Calculated properties

| formula | symmetry | system | measured | theory | T_N (linear response) [K] |
|---|---|---|---|---|---|
| MnK₂Cl₅ | P4/mmm | - | - | r2SCAN linear response, Monte Carlo | 97 |
| Mn₂YAs₂ | P3̄m1 | transition: Néel | - | PBE linear response, Monte Carlo | 429 |
| Mn₄KAsS₃ | Amm2 | transition: Néel | - | r2SCAN linear response, Monte Carlo | 542 |
| Fe₂Cs₃Te₄F | Imm2 | - | - | r2SCAN linear response, Monte Carlo | 496 |
| cobaltic fluoride | C2/c | transition: Néel | CoF3 (R-3c): Néel temperature 460 K | PBE+U linear response, Monte Carlo | 387 |
| K2NiPtF6 | P4/m | transition: Néel | - | PBE linear response, Monte Carlo | 560 |
| MnNiSe₂ | Pmma | transition: Néel | - | PBE+U linear response, Monte Carlo | 432 |
| PbBiFeSe4 | Imm2 | - | - | r2SCAN linear response, Monte Carlo | 450 |
| VLiOF | P4/mmm | transition: Néel | - | PBE+U linear response, Monte Carlo | 227 |
| KNiH3 | Pm-3m | - | - | r2SCAN linear response, Monte Carlo | 724 |
| WLaO₃ | R3̄c | - | - | r2SCAN linear response, Monte Carlo | 814 |
| PdCoRb₂F₆ | P4/mmm | transition: Néel | - | PBE+U linear response, Monte Carlo | 353 |
| Fe₂Mn₂Ge | I4/mmm | transition: Néel | - | PBE linear response, Monte Carlo | 843 |